{"formula": "15R-SiC", "xc": "r2SCAN", "remark": "without LO-TO splitting", "top optical phonon [cm-1]": 945, "measured": "highest zone-centre phonon 965 cm⁻¹ (15R, Raman)"}
{"formula": "MoO₃", "sg": "Cmcm, orthorhombic", "xc": "r2SCAN+rVV10", "remark": "has imaginary modes; without LO-TO splitting", "top optical phonon [cm-1]": 1059, "measured": "MoO3 (α, orthorhombic, Pnma): highest zone-centre phonon 995 cm⁻¹ (powder, Raman-active modes only, Raman scattering)"}
{"formula": "La2CoMnO6", "sg": "R-3", "xc": "PBEsol+U", "remark": "without LO-TO splitting", "top optical phonon [cm-1]": 582, "measured": "La2CoMnO6 (P21/c): highest zone-centre phonon 642 cm⁻¹ (polycrystal, 295 K, Raman)"}
{"formula": "C₈H₂₀Cu₃N₂O₁₄P₄", "sg": "P1̄, triclinic", "xc": "r2SCAN+rVV10", "remark": "without LO-TO splitting", "top optical phonon [cm-1]": 3288}
{"formula": "Aurivillius Bi₂NbO₅F", "sg": "Pca2₁, orthorhombic", "xc": "r2SCAN", "remark": "without LO-TO splitting", "top optical phonon [cm-1]": 899}
{"formula": "Bi-IV", "sg": "Cmce", "xc": "r2SCAN+rVV10", "remark": "has imaginary modes; without LO-TO splitting", "top optical phonon [cm-1]": 85, "measured": "Bi (phase not stated): highest zone-centre phonon 97 cm⁻¹ (single crystal, A1g mode, Raman spectroscopy)"}
{"formula": "Rh2UO6", "sg": "P42/mnm", "xc": "r2SCAN", "remark": "without LO-TO splitting", "top optical phonon [cm-1]": 728}
{"formula": "ordered Zr₀.₇₅Ti₀.₂₅O₂", "sg": "I4̄2m, tetragonal", "xc": "r2SCAN", "remark": "without LO-TO splitting", "top optical phonon [cm-1]": 747}
{"formula": "SrVOF₅", "sg": "Pbcm, orthorhombic", "xc": "r2SCAN", "remark": "without LO-TO splitting", "top optical phonon [cm-1]": 1082}
{"formula": "BaYAgS₃", "sg": "P2₁/m, monoclinic", "xc": "r2SCAN+rVV10", "remark": "without LO-TO splitting", "top optical phonon [cm-1]": 290}
{"formula": "RbLaF₄", "sg": "Pnma, orthorhombic", "xc": "r2SCAN", "remark": "without LO-TO splitting", "top optical phonon [cm-1]": 403}
{"formula": "BaCO₃", "sg": "C2/c, monoclinic", "xc": "r2SCAN", "remark": "without LO-TO splitting", "top optical phonon [cm-1]": 1458, "measured": "BaCO3 (Pnma): highest zone-centre phonon 1520 cm⁻¹ (unpolarised Raman)"}